DFT results

CdCl2-type magnesium chloride was studied in PET-MAD-S 1.6+D3(BJ) (machine-learned potential), where its E_f equals -2.23 eV per atom. As measured, it has a formation enthalpy of -641.4 kJ/mol (298 K, experimental value from the JANAF tables).
Within r²SCAN, the (10-10) surface of ScOs2 (space group P63/mmc) (8.9 Å film) is found to have a surface energy per unit area of 2.65 J m-2.